Task: estimate the LDA result for ordered InP0.5As0.5 (R3m, #160) (remark: doubtful).
Answer: elastic tensor component C44 26.39 GPa, Poisson's ratio νH in the Hill approximation 0.302, HV (empirical estimate) 4.391 GPa, isotropic aggregate VP 4.375 km s⁻¹, S-wave velocity of the polycrystalline material 2.331 km s⁻¹ and Debye temperature ΘD from the average sound velocity 261.6 K

Task: estimate the PBE result for ScGaO3 (R3c) (+2% biaxial strain in the (0001) plane).
Answer: calculated band gap 3.25 eV

Task: estimate the PBE result for FeRuP (Amm2, #38).
Answer: electronic density of states near the Fermi level (within about 0.2 eV) 0.887 states/eV per atom, spin polarisation of the electronic states near the Fermi level -6.24 % and highest spin magnetic moment among all atomic sites 2.407 Bohr magnetons

Q: What does PBEsol give for Sc2PdIn (F-43m, #216)?
A: The ΔHf is -0.48 eV per atom.

Q: What does PBE+D3(BJ) give for kochkarite (PbBi4Te7) (P-3m1) (+1.5% biaxial strain in the (0001) plane)?
A: The V/N is 33.9 Å^3/atom.

In experiments on Ta2Ni (I4/mcm), the volume is 15.69 Å³/atom (diffraction).
Q: What does EAM (force field) give for CuAl2-type Ta2Ni?
A: The V/N is 15.4 Å^3/atom.

Q: What does r2SCAN give for ordered Mg0.5Zn0.5O (P3m1, #156) ((10-10)-plane biaxial strain: -1%)?
A: The directionally averaged hole effective mass (harmonic mean) is 1.308 m_0, the E_strained − E_unstrained is 2.156 meV/atom and the mean in-plane normal stress in the tension-positive convention is -3.706 GPa.

Task: estimate the PET-OMAD-S (machine-learned potential) result for RbLaAsCl (R3m, #160) (remark: without LO-TO splitting).
Answer: highest phonon wavenumber at q = 0 (without LO–TO splitting) 174 cm⁻¹

Measurements on Sn (Fd-3m) find a C11 of 69 GPa (cubic, single crystal), a C12 of 29.3 GPa (semiconducting form) and a C44 of 36 GPa (gray tin (α), single crystal). Measurements on Sn (I41/amd) find a Poisson's ratio of 0.36. Measurements on Sn (β (tetragonal), I41/amd) find a shear modulus of 20.6 GPa. Measurements on Sn (β, I41/amd) find a Young's modulus of 54 GPa.
Q: What does SevenNet-0 (machine-learned potential) give for alpha-Sn?
A: The polycrystalline shear modulus in the Voigt-Reuss-Hill approximation is 11.89 GPa, the isotropic Young's modulus in the Voigt–Reuss–Hill (VRH) scheme is 32.20 GPa, the elastic tensor component C11 is 49.97 GPa, the elastic tensor component C12 is 30.14 GPa, the elastic tensor component C44 is 13.43 GPa and the Poisson's ratio νH in the Hill approximation is 0.354.

Task: estimate the SCAN result for TaSiCSn (Pmm2) (at 10 GPa).
Answer: electronic density of states near the Fermi level (within about 0.2 eV) 0.479 states/eV per atom and average vF 4.324 10⁵ m/s

Q: What does PBE give for HfZr2Nb2O10 (R-3m)?
A: The unit-cell parameter a is 3.577 angstrom, the unit-cell parameter c is 43.96 angstrom, the D_calc is 7.229 g/cm3, the average distance from each atom to its closest neighbor is 2.179 angstrom, the minimum distance from O to its nearest neighbors is 2.161 angstrom and the longest O–neighbour distance in the first coordination sphere is 2.540 angstrom.

Task: estimate the r2SCAN result for a 2D sheet of BSb.
Answer: electron affinity 4.21 eV

Q: What does PET-MAD-S 1.6 (machine-learned potential) give for TiVGe2 (R-3m)?
A: The V/N is 16.2 Å^3/atom.

Experimentally, LiNO3 (R-3c) has a density of 2.38 g/cm³ (given as specific gravity) and a = 4.68, c = 15.23 Å (G0_1 type).
Q: What does PBEsol give for LiNO3 (R-3c, #167)?
A: The D_calc is 2.424 g/cm3, the average distance from each atom to its closest neighbor is 1.435 angstrom, the unit-cell parameter a is 4.688 angstrom, the unit-cell parameter c is 14.89 angstrom and the mean distance d_avg of the 6 nearest atoms from the Li site is 2.132 angstrom.

Q: What does PET-OMAD-S (machine-learned potential) give for CdZnSeTe (P3m1) (+0.75% biaxial strain in the (11-20) plane)?
A: The V/N is 28.3 Å^3/atom.

In experiments on ZnSe (P63mc), the band gap is 2.8 eV (wurtzite).
Task: estimate the HSE06@PBE result for wurtzite ZnSe (P63mc).
Answer: calculated band gap 2.41 eV